formula & space group & experimental value & functional & volume [A^3/atom] \\
\hline
triclinic dilithium peroxide & P$\bar{1}$, No. 2 & Li2O2 (P63/mmc): volume 8.37 Å³/atom (diffraction) & r2SCAN & 8.3 \\